First-principles data

crystal & space group & system & expt. & method & remark & result \\
\hline
TaCu & R-3m & - & - & vdW-DF3-opt1 & - & calculated bandgap energy 0.00 eV \\
K$_{4}$Cu$_{2}$PSb & Amm2 & - & - & r2SCAN meta-GGA & - & θ$_{D}$^el 196.4 K \\
wurtzite MgS & P63mc & started as wurtzite & MgS (Fm-3m): formation enthalpy = -346 kJ/mol (298.15 K) & HSE06 hybrid DFT & - & enthalpy of formation -1.56 eV/atom \\
W$_{3}$Cr$_{3}$C$_{2}$N$_{4}$ & P3m1 & lattice fixed to that of Nb$_{3}$Cr$_{3}$C$_{2}$N$_{4}$ & - & HSE06 hybrid DFT & - & electronic density of states near the Fermi level (within about 0.4 eV) 0.343 states/eV per atom; spin polarization P close to the Fermi level 13.31 %; largest atomic spin magnetic moment 2.722 μB \\
Zn$_{2}$Si$_{2}$P$_{3}$Bi & C2 & - & - & r2SCAN meta-GGA & - & reciprocal of the direction-averaged inverse hole effective mass 0.217 m₀ \\
Eu$_{2}$Pd$_{2}$Ag & C2/c & - & - & HSE12 & - & magnetization M 2.85 Bohr magnetons per atom \\
ordered Ga$_{0.5}$Al$_{0.5}$P & P3m1 & - & - & DFT (PBEsol) & without LO-TO splitting & maximum zone-center phonon frequency (no LO-TO splitting) 436 cm^-1 \\
PtNi$_{7}$ & Cmmm & (001)-plane biaxial strain: +1.6% & - & PET-OMat-S (machine-learned potential) & - & mean atomic volume 11.6 Å^3/atom \\
MnFe$_{3}$Co$_{3}$ & Fmm2 & - & - & r2SCAN+rVV10 & - & magnetization M 2.45 Bohr magnetons per atom \\
GdPd$_{2}$Si$_{2}$ & I4/mmm & [001] axis strained uniaxially by -3% & - & DFT (PBEsol) & - & strain averaged over the two transverse directions 1.397 % \\
CoPtNi$_{3}$Al$_{3}$ & P4mm & - & - & DFT (PBEsol) & - & C$_{33}$ 222.2 GPa; C$_{44}$ 141.3 GPa; Poisson's ratio (Voigt–Reuss–Hill average) 0.340; longitudinal sound velocity v$_{l}$ (polycrystalline) 5.710 km s⁻¹; polycrystalline transverse sound velocity 2.815 km s⁻¹; θ$_{D}$^el 413.1 K \\
Au$_{5}$YS$_{4}$ & P-1 & - & - & DFT (PBEsol) & doubtful & electron effective mass 0.43 m₀ \\
ordered PbS$_{0.625}$Se$_{0.375}$ & C2/m & ordered C2/m structure with 46% unlike-atom pairs & - & r2SCAN meta-GGA & doubtful & reciprocal of the direction-averaged inverse hole effective mass 0.145 m₀ \\
Li$_{3}$Zn & Fm-3m & - & - & DFT-LDA & - & electronic density of states near the Fermi level (within about 0.2 eV) 0.440 states/eV per atom; mean carrier speed at the Fermi energy 7.484 10⁵ m/s \\
FeCoSi & P3m1 & +1% biaxial strain in the (11-20) plane & - & MGGAC & - & magnetization M 1.00 Bohr magnetons per atom \\
SnInBiTe$_{4}$ & - & freestanding sheet & - & r2SCAN meta-GGA & - & mean nearest-neighbor separation 3.048 Å; z$_{max}$ − z$_{min}$ of the atomic positions 10.92 Å; cell length a 4.383 Å; ⟨d⟩ from the Bi site to its 6 NNs 3.167 Å \\
Ag$_{2}$S$_{3}$ & R-3m & at a pressure of 5 GPa & - & r2SCAN+D3(BJ) & - & electronic density of states near the Fermi level (within about 0.2 eV) 0.402 states/eV per atom \\
Ba$_{2}$SnTe$_{3}$ & C2/c & - & - & HSE06 hybrid DFT & - & distance from barium to the closest atom in its first coordination shell 3.460 Å; distance from Ba to its farthest first-shell neighbor 3.515 Å \\
Ti$_2$I$_5$Br & Cm, No. 8 & - & - & r2SCAN+rVV10 & - & enthalpy of formation -1.32 eV/atom \\
PtCoAl & P-62m & - & - & r2SCAN meta-GGA & - & Poisson's ratio (Voigt–Reuss–Hill average) 0.386; longitudinal sound velocity v$_{l}$ (polycrystalline) 4.483 km s⁻¹; polycrystalline transverse sound velocity 1.931 km s⁻¹; θ$_{D}$^el 273.0 K \\
post-perovskite MgGeO$_{3}$ & Cmcm & (001)-plane biaxial strain: -1% & unstrained MgGeO3 (C2/c): volume = 10.88 Å³/atom (293 K, diffraction) & r2SCAN meta-GGA & - & mean atomic volume 8.9 Å^3/atom \\
Ti4N3 & I4/mmm & - & - & DFT (PBEsol) & - & enthalpy of formation -1.71 eV/atom \\
UB$_{2}$C & R-3m & - & - & DFT (PBEsol) & - & magnetization M 0.39 Bohr magnetons per atom \\
IrSbTe & P2$_{1}$3 & (111)-plane biaxial strain: -1% & unstrained IrSbTe (pyrite type, P213): a = 6.397 Å (298 K, ordered), density = 11.2 g/cm³ (298 K, ordered, X-ray density) & HSE06 hybrid DFT & - & cell length a 6.376 Å; mass per unit volume 11.32 g/cm3; mean nearest-neighbor separation 2.633 Å; distance from iridium to the closest atom in its first coordination shell 2.621 Å; distance from Ir to its farthest first-shell neighbor 2.663 Å; strain along the (111) plane normal 0.696 % \\